Computed values

| formula | symmetry | system | theory | remark | atomic volume [Å^3/atom] | lab value |
|---|---|---|---|---|---|---|
| monoclinic W$_{2}$TaC$_{2}$ | C2/m | - | PBEsol | - | 12 | - |
| zinc-blende ZnTe | - | - | PBEsol | - | 28 | volume 28.22 Å³/atom (diffraction) |
| FePt5 | Cmmm | - | PET-OMat-S (machine-learned potential) | - | 15 | - |
| tetragonal Cu$_{2}$NiMo | P4mm | - | HSE06 | - | 12 | - |
| ε-FeSi-type NiSi | - | (001)-plane biaxial strain: -2% | MACE-MPA-0 (machine-learned potential) | - | 11 | unstrained NiSi (Pnma): volume 12.15 Å³/atom (diffraction) |
| tetragonal NiRh$_{2}$Al | P4/mmm | - | HSE06 | doubtful: a missing or small moment may come from starting with too little spin, or none | 13 | - |
| rhombohedral Sn$_{7}$STe$_{6}$ | R-3m | - | PBEsol | - | 30 | - |
| ε-TiO | - | - | PET-OMat-S (machine-learned potential) | - | 11 | TiO (Fm-3m): volume 9.11 Å³/atom (diffraction) |
| monoclinic Sc$_{4}$SbTe$_{4}$ | C2/m | uniaxial strain ε = -1% along [001] | r²SCAN+D3(BJ)-ATM | - | 27 | - |
| trigonal Zn$_{2}$LaSrSb$_{2}$ | P-3m1 | - | LDA | - | 25 | - |
| trigonal Ge$_{2}$Si | P3m1 | (0001)-plane biaxial strain: -1.5% | LDA | - | 21 | - |
| GaGeTe | C2/m | - | LDA | - | 27 | - |